Computed values

We ran GW (G0W0@PBE) on cubic CdS (F-43m) and found that its calculated band gap is 1.93 eV. When it is measured, the band gap is 2.5 eV (cubic, 298 K). We ran r2SCAN on monoclinic Li<sub>3</sub>Hg<sub>2</sub>SbO<sub>6</sub> (C2/m) and found that its calculated band gap is 1.11 eV. When tetragonal Co<sub>2</sub>PtNiAl<sub>4</sub> (P4/mmm) is calculated with PBEsol, the calculated band gap is 0.00 eV. We ran PBE0@PBE on monoclinic W<sub>4</sub>S<sub>3</sub>Se<sub>4</sub>Te (Cm) (-0.8% uniaxial strain along [010]) and found that its calculated band gap is 2.03 eV. We ran PBEsol on monoclinic Ta<sub>3</sub>CN<sub>2</sub> (C2/m) (-0.5% uniaxial strain along [100]) and found that its calculated band gap is 0.00 eV. We ran PBEsol on cubic PbHfO<sub>3</sub> and found that its calculated band gap is 2.35 eV. Experiment gives PbHfO3 (perovskite, Pbam) a band gap of 3.4 eV (optical measurement). When tetragonal Cd<sub>2</sub>SiO<sub>4</sub> (I4/mmm) (on the lattice of Mg2SiO4) is calculated with r2SCAN, the calculated band gap is 2.65 eV. We ran PBE on orthorhombic MgCoAu (Amm2) and found that its calculated band gap is 0.00 eV. We ran PW91 on monoclinic MgH<sub>2</sub>SeO<sub>5</sub> (C2/c) (on the lattice of MgH2SO5) and found that its calculated band gap is 3.98 eV. We ran BLYP on orthorhombic TaVO<sub>5</sub> (Pnma) (-3.6% biaxial strain in the (001) plane, other dimensions held) and found that its calculated band gap is 2.14 eV. When orthorhombic HfTi<sub>2</sub>VO<sub>8</sub> (Pmmm) (+3.6% shear strain between [010] and [001]) is calculated with PBE, the calculated band gap is 0.00 eV. When monoclinic ordered Sn<sub>0.75</sub>Ge<sub>0.25</sub>O (Cm) is calculated with LDA, the calculated band gap is 0.54 eV. When orthorhombic KScZr<sub>2</sub>O<sub>6</sub> (Amm2) is calculated with r2SCAN+rVV10, the calculated band gap is 3.89 eV. We ran revPBE on trigonal MgCd<sub>2</sub>S<sub>2</sub>Se (P3m1) (-2.4% biaxial strain in the (11-20) plane) and found that its calculated band gap is 1.25 eV. We ran PBEsol on cubic BaSrFeBiO<sub>6</sub> (F-43m) (at 8 GPa) (remark: not the ground state) and found that its calculated band gap is 0.00 eV. When orthorhombic Ta<sub>2</sub>HfSi<sub>6</sub> (C222) is calculated with SCAN, the calculated band gap is 0.00 eV.